Simulation summary

In experiments on WO3 (P21/c), the volume is 13.22 Å³/atom (diffraction).
Task: estimate the AM05 result for ReO3-type WO3.
Answer: mean atomic volume 13.8 A^3/atom

When C8H4Cl2N2 (C2/c) at ambient pressure is measured, the volume is 12.25 Å³/atom (120 K, diffraction).
Task: estimate the MACE-MPA-0+D3(BJ) (machine-learned potential) result for C8H4Cl2N2 [C2/c] (at 2 GPa) (remark: doubtful: it relaxed to a cell whose proportions differ from the given one's by over 8%).
Answer: mean atomic volume 11.5 A^3/atom